DFT results

triclinic La2ScFeO6 (P-1) by r2SCAN+rVV10 (remark: not the ground state) -> maximum spin magnetic moment on a single atom 4.051 μB
Pb2CoTeO6 (C2/m) by r2SCAN -> maximum spin magnetic moment on a single atom 2.635 μB; vs measured: Pb2CoTeO6 (P21/c): ordered moment 2.43 μB (for Co, at 5 K, by neutron diffraction, on a powder)
tetragonal Sr2RuCuO6 (I4/m), (100) facet, 5.2 Å thin film by HSE06 -> maximum spin magnetic moment on a single atom 0.859 μB
InVO4-I, Ge on the O site (Ge_O) (site 4 of 5), on 1 of 16 sublattice sites by LDA (remark: doubtful: differences from other cells or methods may come from unequal k-meshes, smearings or other settings) -> maximum spin magnetic moment on a single atom 1.025 μB
MnPt3O6 (Cmmm), neutral Pt vacancy (6-fold site), 30-atom cell by r2SCAN (remark: not the ground state; doubtful: the result may have an error that comes from the set-up or the analysis) -> maximum spin magnetic moment on a single atom 3.785 μB
LiTl2TiCl6, (10-10) film, approximately 12 Å thick, indexed in the unit cell of the ordered structure by HSE06 -> maximum spin magnetic moment on a single atom 0.845 μB
cubic CsRbHgTe (F-43m), Sb on the Te site (Sb_Te), on 1 of 8 sublattice sites by AM05 (remark: doubtful: differences from other cells or methods may come from unequal k-meshes, smearings or other settings) -> maximum spin magnetic moment on a single atom 0.276 μB
FeCuAs2O6 (R3) by HSE06 (remark: doubtful: the cells may be in different spin or electronic states, so their differences needn't come from the stated change) -> maximum spin magnetic moment on a single atom 3.911 μB